First-principles data

Sr<sub>2</sub>CdSb<sub>2</sub> in Cmc2<sub>1</sub>, No. 36
functional: DFT (r2SCAN)
volume: 34.2 Å3/atom

Ti<sub>6</sub>ZnGa in Pm-3, No. 200
functional: PET-OMat-S (machine-learned potential)
volume: 16.2 Å3/atom

C<sub>10</sub>H<sub>6</sub>Se<sub>2</sub> in P-1, No. 2
functional: rVV10
volume: 11.6 Å3/atom
observed: volume = 12.25 Å³/atom (298 K, diffraction)

cesium zinc iodide (CsZn2I5) in No. 5
functional: SCAN
volume: 41.9 Å3/atom

Ag3PS4 in I-42m, -1% biaxial strain in the (001) plane
functional: DFT (PBEsol)
volume: 20.7 Å3/atom
observed: unstrained Ag3PS4 (Pmn21): volume = 21.32 Å³/atom (diffraction)

HfMo<sub>4</sub>N<sub>4</sub> in I4/m, No. 87
functional: DFT (r2SCAN)
volume: 11.1 Å3/atom

Mg<sub>4</sub>Zn<sub>3</sub>CdS<sub>8</sub> in C2, No. 5
functional: DFT (r2SCAN)
volume: 21.7 Å3/atom

Ta2AsP in Imm2, Imm2 order with 33% unlike pairs
functional: DFT (r2SCAN)
volume: 16.6 Å3/atom

MgMnRhPt in F-43m, No. 216
functional: hybrid DFT (HSE06)
volume: 14.9 Å3/atom

V<sub>5</sub>Pb in Cmmm, No. 65
functional: PET-MAD-S 1.6 (machine-learned potential)
volume: 14.9 Å3/atom

Si<sub>7</sub>Ge<sub>5</sub> in Cm, No. 8
functional: DFT (PBEsol)
volume: 16.5 Å3/atom

C<sub>18</sub>H<sub>14</sub>N<sub>2</sub>S<sub>4</sub> in P2<sub>1</sub>/c, No. 14, -0.5% biaxial strain in the (100) plane
functional: r2SCAN+D3(BJ)
volume: 10.9 Å3/atom
observed: unstrained C18H14N2S4 (P21/c): volume = 11.28 Å³/atom (295 K, diffraction)

tiemannite (mercury selenide)
functional: mBEEF
volume: 29.6 Å3/atom
observed: volume = 27.98 Å³/atom (diffraction)

Mg<sub>3</sub>Pb<sub>3</sub>Cu<sub>4</sub>In<sub>4</sub> in C2/m, No. 12, C2/m order with 100% unlike pairs
functional: PET-OMAD-S (machine-learned potential)
volume: 20.7 Å3/atom

Sb<sub>2</sub>TeO<sub>6</sub> in Cmce, No. 64
functional: DFT (r2SCAN)
remark: doubtful: it relaxed to a cell whose proportions differ from the given one's by over 8%
volume: 13.8 Å3/atom

Cu<sub>5</sub>Al<sub>2</sub> in I4/mmm, No. 139, at 2.5 GPa
functional: hybrid DFT (HSE06)
volume: 12.4 Å3/atom